Simulation summary

tetragonal Lu5Co4Cu (space group P4/mmm, No. 123) by PET-OMat-S (machine-learned potential) -> formation energy per atom -0.28 eV per atom
Cd2HgZnSe3S (space group Pmm2), -2.4% biaxial strain in the (001) plane by DFT (r2SCAN) -> strain energy 5.033 meV per atom, average in-plane normal stress (+ tensile, − compressive) -1.306 GPa
tetragonal CuAgIn4 (space group P4/mmm, No. 123) by DFT (PBEsol) -> density of electronic states g(E) within roughly 0.2 eV on either side of the Fermi level 0.357 states/eV per atom
fluorite-type PtSn2 by DFT (r2SCAN) -> unit-cell parameter a 6.487 Å, volumetric mass density 10.52 g/cm^3, average nearest-neighbour interatomic distance 2.809 Å [experiment: a = 6.433 Å (C1)]
rhombohedral ZrSi3C4 (space group R3m, No. 160) by DFT (r2SCAN) -> cell volume per atom 11.8 Å³/atom
tetragonal CaZr2Ni2 (space group I4/mmm, No. 139) by hybrid DFT (HSE06) -> theoretical VBM–CBM gap 0.00 eV
Au2CrInO4 (space group C2/m) by hybrid DFT (HSE06) (remark: not the ground state) -> theoretical VBM–CBM gap 1.29 eV
monoclinic LaYSc2Au4Ga4 (space group C2/m, No. 12) by r2SCAN+D3(BJ)-ATM -> formation energy per atom -0.87 eV per atom
Ag10InSn (space group C2/m), -1.5% biaxial strain in the (001) plane by DFT (PBEsol) (remark: doubtful) -> strain energy 1.633 meV per atom
BiSbO3 (space group Pna21) by DFT (r2SCAN) (remark: without LO-TO splitting) -> top zone-centre optical mode 668 cm-1
cubic RhAgCu4 (space group F-43m, No. 216) by MS-B86bl -> density of electronic states g(E) within roughly 0.2 eV on either side of the Fermi level 0.435 states/eV per atom
tetragonal YPd2P2 (space group P4/mmm, No. 123) by DFT (r2SCAN) -> formation energy per atom -0.96 eV per atom
orthorhombic Hf3ZrTi2Au3Cu3 (space group Cmm2, No. 35) by DFT (r2SCAN) -> cell volume per atom 17.3 Å³/atom
Zr4InAl (space group P-6m2) by r2SCAN+SOC -> density of electronic states g(E) within roughly 0.2 eV on either side of the Fermi level 0.943 states/eV per atom
tetragonal Ti3Au (space group P4/mmm, No. 123) by DFT (LDA) -> density of electronic states g(E) within roughly 0.2 eV on either side of the Fermi level 0.955 states/eV per atom, average electron speed at the Fermi level 2.201 10⁵ m/s
PbCdSn2S4 (space group P2/m) by DFT (LDA) -> Voigt–Reuss–Hill shear modulus 30.80 GPa, polycrystalline Young's modulus (Hill) 80.38 GPa, Hill-averaged Poisson ratio 0.305, vL (polycrystal) 4.175 km/s, polycrystalline transverse sound velocity 2.211 km/s, Debye temperature (elastic) 260.3 K
beta-hafnium molybdate, biaxial ε∥ = +1%, (001) plane by DFT (PBEsol) -> wavenumber of the lowest-lying optical phonon at the Brillouin zone centre (negative if imaginary) 66.11 cm-1
rhombohedral Ca2RhZn3 (space group R-3m, No. 166) by DFT (r2SCAN) -> cell volume per atom 18.6 Å³/atom
cubic perovskite BaMoO3 (space group Pm-3m) by r2SCAN-L -> density of electronic states g(E) within roughly 0.2 eV on either side of the Fermi level 0.407 states/eV per atom
BeZn4Se2Te3 (space group Cm) by DFT (r2SCAN) -> me* 0.14 m_0
cubic Ba2IrZnO6 (space group Fm-3m, No. 225) by PBEsol+SOC (remark: not the ground state) -> total magnetic moment per atom 0.17 Bohr magnetons per atom
La2CuAsS5 (space group Ima2) by DFT (PBEsol) -> cell volume per atom 20.1 Å³/atom
BaAg2As2 (space group I4/mmm), on the lattice of BaAg2Si2 by r2SCAN+SOC -> density of electronic states g(E) within roughly 0.2 eV on either side of the Fermi level 0.254 states/eV per atom
gamma''-NbNi3, uniaxial strain ε = +1% along [110] by HISS (remark: without LO-TO splitting) -> top zone-centre optical mode 267 cm-1
cubic ScRhS (space group F-43m, No. 216) by DFT (LDA) -> formation energy per atom -1.17 eV per atom
orthorhombic TiIrPtNi (space group Pmmm, No. 47) by DFT (LDA) -> formation energy per atom -0.74 eV per atom
monoclinic GaIn2SbTe6 (space group Pm, No. 6) by r2SCAN+rVV10 -> formation energy per atom -0.27 eV per atom
tetragonal LaRhAs (space group I41md, No. 109), biaxial ε∥ = -0.75%, (001) plane by PET-OMat-S (machine-learned potential) -> cell volume per atom 22.2 Å³/atom [experiment: unstrained LaRhAs (I41md): volume 21.84 Å³/atom (diffraction)]
orthorhombic LaNiO3 (space group Imma, No. 74) by r2SCAN-L -> theoretical VBM–CBM gap 0.00 eV [experiment: LaNiO3 (phase not stated): band gap 0 eV (metallic, no gap)]
tetragonal La3O4Cl (space group P4/mmm, No. 123) by DFT (r2SCAN) -> me* 0.64 m_0
tetragonal La2Y2O (space group P4/mmm, No. 123) by DFT (PBEsol) (remark: doubtful: the cell and its end members may not have kept one structure) -> E_mix (ref. La4O and Y4O, both Pm-3m) -31.91 meV per atom
tetragonal RhSn2 (space group I4/mcm, No. 140), biaxial ε∥ = +1%, (001) plane by DFT (r2SCAN) -> cell volume per atom 20.0 Å³/atom [experiment: unstrained RhSn2 (I4/mcm): volume 19.25 Å³/atom (diffraction)]